Simulation summary

Compound  Space group  Method  Remark  Result  lab value
K2AgI2Br  Immm  GGA-PBEsol  -  electron effective mass m* 0.30 mₑ  -
TeSe2  R-3m  HSE06+D3  -  calculated E_g (direct) 0.626 eV  -
Ba2CdTeO6  R-3  GGA-PBEsol  without LO-TO splitting  highest optical phonon frequency at Γ 692 cm-1  Ba2CdTeO6 (Fm-3m): highest zone-centre phonon 745 cm⁻¹ (powder, Raman)
CaTiSnO5  C2/c  r2SCAN+D3(BJ)-ATM  -  hole effective mass m_h* harmonically averaged over directions 1.904 mₑ  -